Calculated properties

GFN1-xTB (tight binding) predicts that a two-dimensional (2D) nanosheet of ordered WS1.5Se0.5 (in-plane uniaxial ε = +1%, ⊥ shortest lattice translation, other dimensions kept constant) has an elastic strain energy of 1.052 meV per atom and a 2D uniaxial stress σ (positive in tension) of 1.105 N/m.
HSE06@PBE gives zinc-blende ZnSe in F-43m a calculated min. direct gap of 2.371 eV. Experiment gives it a band gap of 2.7 eV (bulk).
DFT-PBE gives cubic perovskite cesium cadmium fluoride a V/N of 18.8 A^3/atom.
DFT (LDA) predicts that tetragonal potassium scandium hafnium oxide KScHf2O6 in I-42m has a direction-averaged hole mass m_h (harmonic mean) of 1.187 m₀.
DFT-PBEsol predicts that B1 indium(III) nitride has a cell length a of 4.640 Å, a crystal density of 8.563 g/cm^3 and an average nearest-neighbour interatomic distance of 2.320 Å. In experiments on InN (P63mc), the density is 6.88 g/cm³.
PET-OMat-S (machine-learned potential) predicts that MnFe2Pt2Co7 in Pmm2 has a V/N of 12.0 A^3/atom.
DFT (LDA) gives hcp iron in P63/mmc an average DOS within approximately ±0.2 eV of the Fermi level of 1.135 states/eV per atom and a Fermi velocity averaged over the Fermi surface of 3.966 10⁵ m/s.
DFT-r2SCAN gives orthorhombic yttrium indium nitride YIn4N5 in Immm a calculated VBM–CBM gap of 0.39 eV.
DFT-PBE predicts that orthorhombic ordered PtGe0.5Si0.5 in Pmc21 (+1% (001) biaxial strain) has a V/N of 16.4 A^3/atom.
PBE+D4 gives monoclinic Ba4P2FCl in C2/m (+0.5% (010) biaxial strain) a V/N of 33.2 A^3/atom.
DFT-PBEsol predicts that a two-dimensional (2D) nanosheet of molybdenum trichloride (MoCl3) (in-plane ε_xx = ε_yy = +2.4%) has a magnetization M of 0.25 Bohr magnetons per atom.
EAM (force field) gives tetragonal Co-Fe-Mg compound Co2FeMg in P4/mmm (remark: doubtful: it relaxed to a cell whose proportions differ from the given one's by over 8%) a shear modulus (VRH average) of 36.24 GPa, a VRH Young's modulus of 98.18 GPa, a single-crystal elastic constant C11 of 161.3 GPa, a single-crystal elastic constant C12 of 92.74 GPa, a single-crystal elastic constant C13 of 107.3 GPa and a single-crystal elastic constant C33 of 109.1 GPa.
DFT-r2SCAN predicts that barium monoferrite (Fe2BaS4) (+2.4% (001) biaxial strain, out-of-plane dimension fixed) has an average nearest-neighbour interatomic distance of 2.385 Å, a shortest Ba–neighbor distance in the first coordination shell of 3.351 Å and a maximum distance from Ba to its first-shell neighbors of 4.181 Å.
DFT-r2SCAN predicts that trigonal gallium aluminum nitride GaAl2N3 in P3m1 has a calculated min. direct gap of 3.552 eV. In experiments on GaAl2N3 (alloy, P63mc), the band gap is 4.87 eV (film, optical transmittance and reflectance).
DFT-PBE gives cubic calcium titanium oxide a shear modulus (VRH average) of 103.8 GPa, a VRH Young's modulus of 259.9 GPa, a single-crystal elastic constant C11 of 331.7 GPa, a single-crystal elastic constant C12 of 96.73 GPa and a single-crystal elastic constant C44 of 95.49 GPa. Experimentally, CaTiO3 (Pnma) has a shear modulus of 106 GPa (ultrasonic interferometry).
DFT-PBE gives HfTaC2 in R-3m an average DOS within approximately ±0.2 eV of the Fermi level of 0.277 states/eV per atom and a Fermi velocity averaged over the Fermi surface of 7.512 10⁵ m/s.
SevenNet-l3i5 (machine-learned potential) gives hexagonal ordered Si0.5Ge0.5 in P63/mmc a V/N of 18.0 A^3/atom.
rev-vdW-DF2 predicts that wurtzite boron phosphide has a crystal density of 2.968 g/cm^3, an average nearest-neighbour interatomic distance of 1.960 Å, a cell length a of 3.192 Å, a length of lattice vector c of 5.298 Å and a shortest B nearest-neighbor distance of 1.960 Å. Experimentally, BP (sphalerite, F-43m) has a density of 2.9 g/cm³ (low-temperature form).
DFT-PBE predicts that h-tungsten(VI) oxide in P6/mmm has a heat of formation of -2.12 eV atom⁻¹. Experimentally, WO3 (P21/c) has a formation enthalpy of -842.9 kJ/mol.
rev-vdW-DF2 gives trigonal Ga3B3N5P in P3m1 a crystal density of 3.472 g/cm^3, an average nearest-neighbour interatomic distance of 1.753 Å, a cell length a of 3.036 Å, a length of lattice vector c of 20.52 Å and a mean P-site bond distance (CN = 3) of 1.753 Å.
optB88-vdW predicts that hexagonal ordered W0.25Mo0.75Te2 in P-6m2 has a heat of formation of -0.12 eV atom⁻¹.
DFT-PBE gives La2Co2AlAs in P4mm an average DOS within approximately ±0.2 eV of the Fermi level of 0.650 states/eV per atom, a spin polarization ratio near the Fermi energy of 24.56 % and a maximum site-projected spin moment of 0.560 Bohr magnetons.
DFT-r2SCAN gives tetragonal Li-Zn compound LiZn in P4/mmm a V/N of 14.3 A^3/atom. In experiments on LiZn (Fd-3m), the volume is 15.14 Å³/atom (diffraction).
DFT-PBEsol gives hexagonal tantalum niobium nitride TaNb2N3 in P-6m2 a calculated VBM–CBM gap of 0.00 eV.